Calculations on Ba₂CdO₃ (P3̄m1, #164) with r2SCAN yield a cell volume per atom of 18 Å^3/atom.
With HSE06, we obtain for ordered PtSi₀.₇₅Ge₀.₂₅ (Pm, #6) (under uniaxial strain of -3% in the [001] direction) a cell volume per atom of 15 Å^3/atom.
Calculations on Ag₂ZnSiS₂Se₂ (Fmm2, #42) with HSE12 yield a cell volume per atom of 23 Å^3/atom.
With PET-OMat-S (machine-learned potential), we obtain for Ti3Mo2Co (P4/mmm) a cell volume per atom of 15 Å^3/atom.
With AM05, we obtain for Rb₃AuBr₂ (I4/mmm, #139) a cell volume per atom of 43 Å^3/atom.
With r2SCAN, we obtain for B₃N₂As (I4̄m2, #119) (at 7.5 GPa) a cell volume per atom of 8 Å^3/atom.
Calculations on GeSnS₂Se₂ (Cm, #8) with r²SCAN+D3(BJ) yield a cell volume per atom of 23 Å^3/atom.
With r2SCAN, we obtain for Li₄OBr₂ (I4/mmm, #139) (under uniaxial strain of +1.5% in the [110] direction) a cell volume per atom of 15 Å^3/atom.
With GFN1-xTB (tight binding), we obtain for SiN₂ (Pa3̄, #205) (under uniaxial strain of +1% in the [110] direction) a cell volume per atom of 8 Å^3/atom.
With PET-OMAD-S (machine-learned potential), we obtain for Sc₄P₃S (Pm3̄m, #221) a cell volume per atom of 18 Å^3/atom.
Calculations on YPtAuAg (I4̄m2, #119) with r2SCAN yield a cell volume per atom of 19 Å^3/atom.
With PET-OMAD-S (machine-learned potential), we obtain for SnHf₂SiO₈ (C2/m, #12) a cell volume per atom of 11 Å^3/atom.
With HSE06, we obtain for Cs4KNaAt6 (C2/m) a cell volume per atom of 56 Å^3/atom.
Calculations on Ta₂InC (R3m, #160) with r²SCAN+rVV10 yield a cell volume per atom of 15 Å^3/atom.
Calculations on hcp Au (under uniaxial strain of +1% in the [112̄0] direction) with LDA yield a cell volume per atom of 17 Å^3/atom. Measurements on unstrained Au (P63/mmc) find a volume of 17.77 Å³/atom (diffraction).
With r2SCAN, we obtain for Ti₂Pd₂Ni₂InAl (P4̄m2, #115) a cell volume per atom of 15 Å^3/atom.
With PET-OMat-S (machine-learned potential), we obtain for Rh₂CuAl (Fm3̄m, #225) a cell volume per atom of 13 Å^3/atom.
With HSE06, we obtain for La₂YCu₃O₆ (C2/m, #12) a cell volume per atom of 17 Å^3/atom.
Calculations on NaHgTe (C2/m, #12) with PBEsol yield a cell volume per atom of 32 Å^3/atom.
With r2SCAN, we obtain for MoVC (P2₁/m, #11) a cell volume per atom of 12 Å^3/atom.
With MACE-MPA-0 (machine-learned potential), we obtain for Cs₂RbBr₃ (P3̄m1, #164) a cell volume per atom of 47 Å^3/atom.
Calculations on L10 AuCu (P4/mmm, #123) with optB88-vdW yield a cell volume per atom of 15 Å^3/atom. In experiments on it, the volume is 14.39 Å³/atom (diffraction).
With HISS, we obtain for MgGa₅O₈ (F4̄3m, #216) a cell volume per atom of 10 Å^3/atom.
With PET-MAD-S 1.6 (machine-learned potential), we obtain for FrCsAgInCl₆ (F4̄3m, #216) a cell volume per atom of 29 Å^3/atom.